Computed values

PbCdSeTe [R3m] ((0001)-plane biaxial strain: -1.5%) was studied in RPBE, where its energy relative to the unstrained structure equals 2.597 meV atom⁻¹ and its average in-plane stress (tensile positive) equals -0.944 GPa.

Within GGA-PBE, ZrCoP [Pnma] is found to have a calculated band gap on the k-point mesh, which may exceed the true gap (0 if below 0.1 eV) of 0.00 eV.

Within GGA-PBE, PrNiP4 [Pbam] is found to have a V/N of 19.6 Å3/atom.

Within HSE06@PBE, a sheet of SrBrI (remark: doubtful) is found to have an IP of 7.33 eV.

Experimentally, AlIn3P4 (alloy, P63mc) has a band gap of 2.05 eV (nanostructure, 300 K, cathodoluminescence). AlIn3P4 [P-43m] was studied in r2SCANh, where its calculated bandgap energy equals 2.07 eV.

SnSiGe2 [I-42d] (-1.5% biaxial strain in the (001) plane) was studied in r²SCAN, where its calculated bandgap energy equals 0.71 eV.

Within GGA-PBE, LuTaO4 [P-4m2] (remark: doubtful: it includes the strain energy of another functional's geometry) is found to have an E_form of -3.06 eV/atom.

SnS2 [I-42d] was studied in LDA, where its V/N equals 25.0 Å3/atom.

Within LDA, BiSb3SeTe5 [R3m] (under uniaxial strain of -1.5% in the [001] direction) (remark: doubtful: the gap is so narrow that the bands may be crossed or inverted) is found to have a calculated lowest direct band-gap energy E_dir of 0.113 eV.

Within rigid-ion Morse (force field), GeSi2O6 [C2] (+4.5% shear strain between [010] and [100]) (remark: without LO-TO splitting) is found to have a highest-frequency Γ mode without LO–TO splitting of 1050 1/cm.

Within SevenNet-0 (machine-learned potential), In6GaN7 [R3m] is found to have a single-crystal elastic constant C44 of 44.06 GPa, an isotropic Poisson ratio (VRH) of 0.312, a Vickers hardness (empirical model) of 7.649 GPa, a polycrystalline longitudinal sound velocity of 5.322 km s⁻¹, a v_t (polycrystal) of 2.784 km s⁻¹ and a Debye temperature from elastic wave velocities of 371.5 K.

SnGeTe2 [Pmn2_1] was studied in LDA (remark: without LO-TO splitting), where its highest-frequency Γ mode without LO–TO splitting equals 170 1/cm.

Within GGA-PBEsol, MgCd2ZnTe4 [P3m1] (remark: without LO-TO splitting) is found to have a highest-frequency Γ mode without LO–TO splitting of 267 1/cm.

A sheet of TaS2 was studied in GGA-PBEsol, where its lowest zone-center optical phonon frequency (negative if imaginary) equals 226.4 1/cm.

Within rVV10, SbBN2 [Pmma] is found to have an E_form of 0.28 eV/atom.

Experiment gives PdSe2 (Pbca) at ambient pressure a volume of 21.20 Å³/atom (diffraction). Within GGA-PBEsol, PdSe2 [P6_3/mmc] (external pressure of 3 GPa) is found to have a V/N of 18.7 Å3/atom.

Cs2AuInI6 [Pmn2_1] was studied in MACE-MPA-0 (machine-learned potential) (remark: without LO-TO splitting), where its highest-frequency Γ mode without LO–TO splitting equals 175 1/cm.

Within PET-OMat-S (machine-learned potential), ZrTiO4 [P2_1] (+3% strain along the [010] axis, no transverse cell relaxation) is found to have an energy relative to the unstrained structure of 9.389 meV atom⁻¹ and a uniaxial stress (+ tensile, − compressive) of 8.677 GPa.

Al4PAs3 [Pmm2] was studied in MACE-MPA-0+D3(BJ) (machine-learned potential), where its lowest zone-center optical phonon frequency (negative if imaginary) equals 88.67 1/cm.

Within GGA-PBEsol, InGaO3 [R-3] (-2.4% strain along the [1-100] axis, no transverse cell relaxation) is found to have an energy relative to the unstrained structure of 6.683 meV atom⁻¹ and a uniaxial stress (+ tensile, − compressive) of -8.029 GPa.

In experiments on SrPbO3 (Pnma), the formation enthalpy is -949.4 kJ/mol (powder, 298.15 K, isoperibol solution calorimetry in 6M HCl). SrPbO3 [P3m1] was studied in GGA-PBE, where its E_form equals -1.53 eV/atom.

Ti8N5 [P-4m2] was studied in r²SCAN, where its DOS within ~0.4 eV of E_F equals 0.548 states/eV per atom.

Within r2SCAN+D3(BJ), WMoSe4 [Pmma] is found to have a V/N of 20.5 Å3/atom.

Within GGA-PBEsol, TaNbP2 [Imm2] ((010)-plane biaxial strain: -1%) is found to have a V/N of 15.4 Å3/atom.

Within GGA-PBEsol, hexagonal diamond (C) ((0001)-plane biaxial strain: -2%) (remark: doubtful) is found to have an energy relative to the unstrained structure of 19.60 meV atom⁻¹.

Within PET-OMat-S (machine-learned potential), In2Ga3AlP6 [Cm] (remark: without LO-TO splitting) is found to have a highest-frequency Γ mode without LO–TO splitting of 418 1/cm.

Within GGA-PBEsol, InGaN2 [R-3m] (at 4 GPa) is found to have a lattice constant a of 3.118 Å, a lattice parameter c of 15.36 Å, a ρ_calc of 8.191 g/cc, an average nearest-neighbor distance ⟨d_NN⟩ of 2.175 Å, a shortest Ga nearest-neighbour distance of 2.139 Å and a first-shell Ga bond distance (max.) of 2.139 Å.

Within GGA-PBEsol, Ga2AlP3 [Imm2] (shear strain of +2.25% between the [001] and [100] directions) (remark: doubtful: it includes the strain energy of another functional's geometry) is found to have an energy relative to the unstrained structure of 2.001 meV atom⁻¹.

CsRbPb2I6 [P4/mmm] was studied in PBE0, where its calculated bandgap energy equals 2.58 eV.

In experiments on unstrained GaP (zinc blende, F-43m), the highest zone-centre phonon is 367 cm⁻¹ (Raman spectroscopy). GaP (under uniaxial strain of -1% in the [110] direction) was studied in PBE+D3 (remark: without LO-TO splitting), where its highest-frequency Γ mode without LO–TO splitting equals 354 1/cm.

Within GGA-PBEsol, TiAg2 [I4/mmm] (external pressure of 9 GPa) is found to have a lattice constant a of 2.758 Å, a lattice parameter c of 12.20 Å, a ρ_calc of 9.436 g/cc, an average nearest-neighbor distance ⟨d_NN⟩ of 2.758 Å and a mean bond length between the Ti site and its 12 nearest neighbours of 2.790 Å.

Within GGA-PBE, ZnSiN2 [P3m1] (+1% uniaxial strain along [0001]) is found to have a V/N of 10.9 Å3/atom.